Computed values

1. β-K2SO4-type Cs2SeO4 (space group #62): DD-r2SCANH with spin-orbit coupling calculated band gap Eg 8.5 eV
2. InCd4Cu3Pd2 (space group #166): r²SCAN calculated band gap Eg 0.0 eV
3. ScCuS2 (space group #156): DD-r2SCANH with spin-orbit coupling calculated band gap Eg 1.7 eV [lab value: band gap = 2.05 eV (powder, diffuse reflection spectroscopy)]
4. RhCo3Ge4 (space group #146): r²SCAN calculated band gap Eg 0.0 eV
5. AlNiZr (space group #189): DFT-LDA calculated band gap Eg 0.0 eV
6. TiMgLa2O6 (space group #51): HSE calculated band gap Eg 4.5 eV
7. Sn2Ca5As6 (space group #55): HSE calculated band gap Eg 0.5 eV
8. PbFCl-type BaIF: DD-r2SCANH with spin-orbit coupling calculated band gap Eg 5.9 eV
9. Zn2SrP2 (space group #164): DD-r2SCANH with spin-orbit coupling calculated band gap Eg 1.6 eV [lab value: optical gap = 1.7 eV (an indirect gap, at an unstated temperature, from a diffuse-reflectance Tauc plot, on a powder)]
10. As2SO6 (space group C2): HSE calculated band gap Eg 5.4 eV
11. Mn2TbBaO5 (space group #123): r²SCAN (remark: 4f levels left out) calculated band gap Eg 0.0 eV
12. Mg2PbF6 (space group #162): HSE calculated band gap Eg 6.7 eV
13. B2 NiSi: r²SCAN calculated band gap Eg 0.0 eV [lab value: NiSi (Pnma): band gap = 0 eV (metallic, no gap)]
14. NbTaS2Cl2 (space group #6): vdW-DF-cx calculated band gap Eg 0.0 eV
15. ZnHg2Pd5Mg2 (space group #123): r²SCAN calculated band gap Eg 0.0 eV
16. BiHg2BeF7 (space group P1): HSE calculated band gap Eg 3.9 eV
17. SnCsI2Cl (space group #26): DD-r2SCANH with spin-orbit coupling calculated band gap Eg 1.5 eV
18. TlF (space group #57): HSE calculated band gap Eg 3.7 eV
19. RbBr2F (space group P4/mmm): HSE calculated band gap Eg 2.8 eV
20. KGeBrF2 (space group #62): HSE calculated band gap Eg 4.9 eV
21. K3B6O10Cl (space group #160): HSE calculated band gap Eg 6.9 eV
22. ScOCl (space group Pmmn): r²SCAN calculated band gap Eg 4.8 eV
23. Ca2NF (space group #227): GW (G0W0@r2SCAN) calculated band gap Eg 3.6 eV
24. Bi2KSbO6 (space group #146): HSE calculated band gap Eg 3.6 eV